First-principles data

Crystal  Symmetry  Case  observed  Method  Result
CaYPd6  P4/mmm  -  -  r²SCAN  volume 17.2 Å³ per atom
NaCl-type MgSe  -  -  -  the study of doping limits (r²SCAN+rVV10, against HSE06's band edges)  p-type doping limit above the valence-band top -0.27 eV; n-type doping limit below the conduction-band bottom -0.35 eV
diamond (C), doped with 10^19.6 cm⁻³ B, grown at 1700 °C  -  -  -  VASP (PBEsol)  log10 of the holes per cm³ 18.59; acceptor level 0.253 eV; log10 of the solubility per cm³ 20.32; supersaturation -0.651 eV
ThOI$_2$  R3m  -  -  r²SCAN+rVV10  volume 28.8 Å³ per atom
W$_2$CuBiO$_8$  C2/c  -  W2CuBiO8 (P1): band gap = 1.97 eV (powder, band-edge photoluminescence)  r²SCAN  theoretical band gap 2.07 eV
Bi$_2$Rh$_4$Ti$_5$  I4/mmm  -  -  r²SCAN+rVV10  formation energy -0.58 eV per atom
HfInS$_2$  R$\bar{3}$m  -  -  r²SCAN  theoretical band gap 0.00 eV
Pt$_2$LaBa  Pmmn  (001) surface plane  -  r²SCAN  surface energy 0.30 J/m²